{"formula": "titanium niobium germanide (Ti₂Nb₂Ge₃)", "sg": "R-3m", "xc": "MACE-MPA-0 (machine-learned potential)", "remark": "doubtful: it relaxed to a cell whose proportions differ from the given one's by over 8%", "G_Hill [GPa]": 29.48, "E_VRH [GPa]": 81.41, "single-crystal elastic constant C11 [GPa]": 137.2, "single-crystal elastic constant C12 [GPa]": 86.41, "single-crystal elastic constant C13 [GPa]": 114.3, "single-crystal elastic constant C33 [GPa]": 137.5}
{"formula": "barium scandium aluminum oxide (BaSc₂Al₂O₇)", "sg": "P6₃/m", "case": "at 4.5 GPa", "xc": "PBEsol", "G_Hill [GPa]": 67.82, "E_VRH [GPa]": 177.8, "single-crystal elastic constant C11 [GPa]": 247.6, "single-crystal elastic constant C12 [GPa]": 124.9, "single-crystal elastic constant C13 [GPa]": 95.27}
{"formula": "MnFe2Al", "sg": "F-43m", "xc": "SevenNet-0 (machine-learned potential)", "remark": "not the ground state", "G_Hill [GPa]": 40.64, "E_VRH [GPa]": 108.7, "single-crystal elastic constant C11 [GPa]": 132.7, "single-crystal elastic constant C12 [GPa]": 100.4, "single-crystal elastic constant C44 [GPa]": 73.93, "isotropic Poisson ratio (VRH)": 0.337}
{"formula": "AgH2OCl", "sg": "Pmma", "xc": "PBEsol", "G_Hill [GPa]": 5.39, "E_VRH [GPa]": 15.43, "isotropic Poisson ratio (VRH)": 0.430, "longitudinal wave speed cL in a polycrystal [km s⁻¹]": 3.295, "S-wave velocity of the polycrystalline material [km s⁻¹]": 1.155}
{"formula": "cinnabar (HgS)", "sg": "P3221", "xc": "r²SCAN+D3(BJ)", "G_Hill [GPa]": 13.79, "E_VRH [GPa]": 34.45, "single-crystal elastic constant C11 [GPa]": 38.31, "single-crystal elastic constant C12 [GPa]": 9.74, "single-crystal elastic constant C13 [GPa]": 16.07, "measured": "C11 = 35.36 GPa (α (cinnabar), single crystal, constant electric field), C12 = 7.02 GPa (cinnabar, single crystal), C13 = 8.66 GPa (α (cinnabar), single crystal, constant electric field)"}
{"formula": "Fe-Au compound Fe₃Au₈", "sg": "C2/m", "case": "on the lattice of Fe3Pd8", "xc": "SevenNet-l3i5 (machine-learned potential)", "G_Hill [GPa]": 39.71, "E_VRH [GPa]": 114.4, "isotropic Poisson ratio (VRH)": 0.440, "longitudinal wave speed cL in a polycrystal [km s⁻¹]": 4.550, "S-wave velocity of the polycrystalline material [km s⁻¹]": 1.486, "Debye characteristic temperature from elastic data [K]": 205.8}
{"formula": "niobium chromium copper boride (Nb₄CrCuB₄)", "sg": "P4/m", "xc": "MACE-MPA-0 (machine-learned potential)", "G_Hill [GPa]": 137.8, "E_VRH [GPa]": 353.9, "single-crystal elastic constant C11 [GPa]": 403.7, "single-crystal elastic constant C12 [GPa]": 191.7, "single-crystal elastic constant C13 [GPa]": 210.9, "single-crystal elastic constant C33 [GPa]": 425.7}
{"formula": "B3 In4 P6 Sb1", "sg": "R3m", "xc": "PBEsol", "G_Hill [GPa]": 40.14, "E_VRH [GPa]": 103.3, "single-crystal elastic constant C11 [GPa]": 122.8, "single-crystal elastic constant C12 [GPa]": 51.95, "single-crystal elastic constant C13 [GPa]": 47.44, "single-crystal elastic constant C33 [GPa]": 203.3}
{"formula": "Mn-Fe-In compound Mn₂Fe₅In", "sg": "I4/mmm", "case": "on the lattice of Mn2Fe5Al", "xc": "r2SCAN", "remark": "doubtful", "G_Hill [GPa]": 86.45, "E_VRH [GPa]": 228.5, "single-crystal elastic constant C11 [GPa]": 370.6, "single-crystal elastic constant C12 [GPa]": 83.92, "single-crystal elastic constant C13 [GPa]": 178.9, "single-crystal elastic constant C33 [GPa]": 298.8}
{"formula": "C2 Si1 Ti1", "sg": "P6₃mc", "xc": "PET-OMat-S (machine-learned potential)", "G_Hill [GPa]": 75.07, "E_VRH [GPa]": 196.8, "single-crystal elastic constant C11 [GPa]": 317.4, "single-crystal elastic constant C12 [GPa]": 109.2, "single-crystal elastic constant C13 [GPa]": 90.05, "single-crystal elastic constant C33 [GPa]": 343.9}
{"formula": "Ta-Fe compound TaFe₂", "sg": "Fd-3m", "xc": "PET-OMat-S (machine-learned potential)", "G_Hill [GPa]": 70.86, "E_VRH [GPa]": 178.1, "single-crystal elastic constant C11 [GPa]": 205.9, "single-crystal elastic constant C12 [GPa]": 80.07, "single-crystal elastic constant C44 [GPa]": 76.71, "isotropic Poisson ratio (VRH)": 0.257, "measured": "TaFe2 (P63/mmc): Young's modulus = 282 GPa (nanoindentation)"}
{"formula": "silicon phosphide", "sg": "R3m", "xc": "LDA", "G_Hill [GPa]": 31.52, "E_VRH [GPa]": 76.15, "single-crystal elastic constant C11 [GPa]": 177.7, "single-crystal elastic constant C12 [GPa]": 44.49, "single-crystal elastic constant C13 [GPa]": 16.52, "single-crystal elastic constant C33 [GPa]": 28.33}
{"formula": "Hf-Fe-Pd compound HfFe₂Pd₉", "sg": "P4/mmm", "xc": "PET-OMat-S (machine-learned potential)", "G_Hill [GPa]": 71.78, "E_VRH [GPa]": 188.0, "single-crystal elastic constant C11 [GPa]": 228.5, "single-crystal elastic constant C12 [GPa]": 136.3, "single-crystal elastic constant C13 [GPa]": 134.1, "single-crystal elastic constant C33 [GPa]": 218.0}
{"formula": "Mn-Fe-Ga compound MnFe₃Ga₄", "sg": "P4/mmm", "xc": "PET-OMat-S (machine-learned potential)", "G_Hill [GPa]": 46.45, "E_VRH [GPa]": 125.7, "single-crystal elastic constant C11 [GPa]": 184.8, "single-crystal elastic constant C12 [GPa]": 122.5, "single-crystal elastic constant C13 [GPa]": 132.3, "single-crystal elastic constant C33 [GPa]": 147.6}
{"formula": "Br1 I1 Na2", "sg": "P4/mmm", "xc": "PBEsol", "G_Hill [GPa]": 10.25, "E_VRH [GPa]": 26.03, "single-crystal elastic constant C11 [GPa]": 32.12, "single-crystal elastic constant C12 [GPa]": 15.93, "single-crystal elastic constant C13 [GPa]": 8.31}
{"formula": "Rh-Co compound RhCo₇", "sg": "P-6m2", "xc": "PET-OMat-S (machine-learned potential)", "G_Hill [GPa]": 89.50, "E_VRH [GPa]": 224.2, "single-crystal elastic constant C11 [GPa]": 276.8, "single-crystal elastic constant C12 [GPa]": 98.34, "single-crystal elastic constant C13 [GPa]": 75.68, "single-crystal elastic constant C33 [GPa]": 307.5}
{"formula": "magnesium cadmium zinc oxide (MgCdZn₂O₄)", "sg": "P3m1", "xc": "MACE-MPA-0 (machine-learned potential)", "G_Hill [GPa]": 32.42, "E_VRH [GPa]": 88.56, "single-crystal elastic constant C11 [GPa]": 152.6, "single-crystal elastic constant C12 [GPa]": 85.05, "single-crystal elastic constant C13 [GPa]": 84.12, "single-crystal elastic constant C33 [GPa]": 182.0}
{"formula": "iron silver sulfide (Fe₂AgS₄)", "sg": "Fd-3m", "xc": "SevenNet-0 (machine-learned potential)", "remark": "not the ground state", "G_Hill [GPa]": 21.42, "E_VRH [GPa]": 60.11, "single-crystal elastic constant C11 [GPa]": 124.4, "single-crystal elastic constant C12 [GPa]": 92.95, "single-crystal elastic constant C44 [GPa]": 26.35, "isotropic Poisson ratio (VRH)": 0.403}
{"formula": "Pt7Ni", "sg": "Fm-3m", "xc": "EAM (force field)", "G_Hill [GPa]": 73.69, "E_VRH [GPa]": 203.3, "single-crystal elastic constant C11 [GPa]": 349.9, "single-crystal elastic constant C12 [GPa]": 247.6, "single-crystal elastic constant C44 [GPa]": 94.15, "isotropic Poisson ratio (VRH)": 0.380}
{"formula": "yttrium palladium germanide (YPd₂Ge₂)", "sg": "P4/nmm", "xc": "PET-OMat-S (machine-learned potential)", "G_Hill [GPa]": 26.35, "E_VRH [GPa]": 73.21, "single-crystal elastic constant C11 [GPa]": 131.7, "single-crystal elastic constant C12 [GPa]": 89.10, "single-crystal elastic constant C13 [GPa]": 102.1, "single-crystal elastic constant C33 [GPa]": 147.5}
{"formula": "Sr-Li-Sn compound SrLiSn", "sg": "P-6m2", "xc": "MACE-MPA-0 (machine-learned potential)", "G_Hill [GPa]": 21.06, "E_VRH [GPa]": 50.14, "single-crystal elastic constant C11 [GPa]": 64.98, "single-crystal elastic constant C12 [GPa]": 16.45, "single-crystal elastic constant C13 [GPa]": 7.96, "single-crystal elastic constant C33 [GPa]": 51.40}
{"formula": "Sc3TiN4", "sg": "P2/c", "xc": "MACE-MPA-0 (machine-learned potential)", "G_Hill [GPa]": 168.1, "E_VRH [GPa]": 401.9, "isotropic Poisson ratio (VRH)": 0.196, "longitudinal wave speed cL in a polycrystal [km s⁻¹]": 9.882, "S-wave velocity of the polycrystalline material [km s⁻¹]": 6.080, "Debye characteristic temperature from elastic data [K]": 900.9}
{"formula": "Ag-Cu-Sn compound AgCu₃Sn₃", "sg": "I4mm", "xc": "MACE-MPA-0 (machine-learned potential)", "G_Hill [GPa]": 5.16, "E_VRH [GPa]": 15.00, "single-crystal elastic constant C11 [GPa]": 75.40, "single-crystal elastic constant C12 [GPa]": 59.78, "single-crystal elastic constant C13 [GPa]": 41.84, "single-crystal elastic constant C33 [GPa]": 59.26}
{"formula": "Ni3Co4Pt3", "sg": "P3m1", "xc": "MACE-MPA-0 (machine-learned potential)", "G_Hill [GPa]": 93.88, "E_VRH [GPa]": 245.9, "single-crystal elastic constant C11 [GPa]": 375.7, "single-crystal elastic constant C12 [GPa]": 171.6, "single-crystal elastic constant C13 [GPa]": 128.3, "single-crystal elastic constant C33 [GPa]": 339.3}
{"formula": "Ta-Nb-Re-Mo compound TaNbRe₄Mo₂", "sg": "P-4m2", "xc": "PET-OMat-S (machine-learned potential)", "G_Hill [GPa]": 116.7, "E_VRH [GPa]": 306.3, "single-crystal elastic constant C11 [GPa]": 428.1, "single-crystal elastic constant C12 [GPa]": 194.8, "single-crystal elastic constant C13 [GPa]": 193.6, "single-crystal elastic constant C33 [GPa]": 428.5}
{"formula": "Ti-Ag compound TiAg", "sg": "P4/mmm", "xc": "PET-OMat-S (machine-learned potential)", "G_Hill [GPa]": 32.07, "E_VRH [GPa]": 87.12, "single-crystal elastic constant C11 [GPa]": 121.2, "single-crystal elastic constant C12 [GPa]": 90.87, "single-crystal elastic constant C13 [GPa]": 88.28, "single-crystal elastic constant C33 [GPa]": 150.5}
{"formula": "rubidium cadmium bismuth bromide (RbCdBiBr₆)", "sg": "P312", "xc": "PET-OMAD-S (machine-learned potential)", "G_Hill [GPa]": 4.12, "E_VRH [GPa]": 11.01, "single-crystal elastic constant C11 [GPa]": 24.84, "single-crystal elastic constant C12 [GPa]": 14.59, "single-crystal elastic constant C13 [GPa]": 8.60, "single-crystal elastic constant C33 [GPa]": 9.11}
{"formula": "lanthanum gold sulfide (LaAuS₂)", "sg": "Pnnm", "xc": "MACE-MPA-0 (machine-learned potential)", "G_Hill [GPa]": 14.85, "E_VRH [GPa]": 40.18, "isotropic Poisson ratio (VRH)": 0.353, "longitudinal wave speed cL in a polycrystal [km s⁻¹]": 3.191, "S-wave velocity of the polycrystalline material [km s⁻¹]": 1.520, "Debye characteristic temperature from elastic data [K]": 172.2}
{"formula": "SbNi2GaO6", "sg": "R3", "xc": "r2SCAN", "G_Hill [GPa]": 93.62, "E_VRH [GPa]": 243.7, "single-crystal elastic constant C11 [GPa]": 344.3, "single-crystal elastic constant C12 [GPa]": 154.2, "single-crystal elastic constant C13 [GPa]": 136.3}
{"formula": "mercury manganese telluride (HgMnTe₂)", "sg": "P3m1", "xc": "PET-OMat-S (machine-learned potential)", "remark": "not the ground state", "G_Hill [GPa]": 11.71, "E_VRH [GPa]": 31.59, "single-crystal elastic constant C11 [GPa]": 51.83, "single-crystal elastic constant C12 [GPa]": 30.31, "single-crystal elastic constant C13 [GPa]": 22.06, "single-crystal elastic constant C33 [GPa]": 60.35}
{"formula": "In2Al2P3Sb", "sg": "Cm", "case": "on the lattice of Ga2Al2P3Sb", "xc": "r2SCAN", "G_Hill [GPa]": 35.72, "E_VRH [GPa]": 96.31, "isotropic Poisson ratio (VRH)": 0.348, "longitudinal wave speed cL in a polycrystal [km s⁻¹]": 5.756, "S-wave velocity of the polycrystalline material [km s⁻¹]": 2.779}
{"formula": "calcium zinc tungsten oxide (Ca₂ZnWO₆)", "sg": "Fm-3m", "xc": "PET-OMAD-S (machine-learned potential)", "G_Hill [GPa]": 50.51, "E_VRH [GPa]": 136.5, "single-crystal elastic constant C11 [GPa]": 248.2, "single-crystal elastic constant C12 [GPa]": 104.7, "single-crystal elastic constant C44 [GPa]": 39.79, "isotropic Poisson ratio (VRH)": 0.351}